- AsSbSeTe2 (C2), at 4 GPa: TPSS atomic volume 26.3 Å³ per atom
- CoOs4Hf5 (#123): DFT-HSE06 atomic volume 16.8 Å³ per atom
- NbS (#187): PET-MAD-S 1.6 (machine-learned potential) atomic volume 15.8 Å³ per atom [experimental value: volume 15.55 Å³/atom (diffraction)]
- Ge2N2O (Imm2), -1% biaxial strain in the (100) plane: MACE-MPA-0 (machine-learned potential) atomic volume 13.9 Å³ per atom [experimental value: unstrained Ge2N2O (Cmc21): volume 13.68 Å³/atom (diffraction)]
- CsCl-type FeSi, biaxially strained by +0.5% in the (111) plane: DFT (LDA) atomic volume 10.1 Å³ per atom
- Ta4CoFe3 (P4/mmm): r²SCAN+rVV10 atomic volume 14.2 Å³ per atom
- Hf2CrSi6 (C222): DFT-r2SCAN atomic volume 14.6 Å³ per atom
- ordered HfS1.5Te0.5 (#156): rev-vdW-DF2 atomic volume 23.9 Å³ per atom
- TiPt2Al (P4/mmm), -3% biaxial strain in the (001) plane: DFT-HSE06 atomic volume 14.2 Å³ per atom
- MoCo3Si4 (R3): DFT-PBEsol atomic volume 11.7 Å³ per atom
- Sc3Fe2Au (P4/mmm): DFT-PBEsol atomic volume 15.8 Å³ per atom
- Fe2HfYCGe2 (#8), pressurized to 7.5 GPa: DFT-PBEsol atomic volume 13.9 Å³ per atom
- HCl (#225), pressurized to 1.5 GPa: DFT (LDA) atomic volume 10.4 Å³ per atom [experimental value: HCl (Cmc21) at ambient pressure: volume 19.77 Å³/atom (diffraction)]
- C2N4O4S3 (C2/c): DFT (LDA) atomic volume 13.7 Å³ per atom [experimental value: volume 15.61 Å³/atom (293 K, diffraction)]
- PbCdMg3SeTe4 (#8): DFT-r2SCAN atomic volume 35.0 Å³ per atom
- MoTa8 (#139): EAM (force field) atomic volume 17.7 Å³ per atom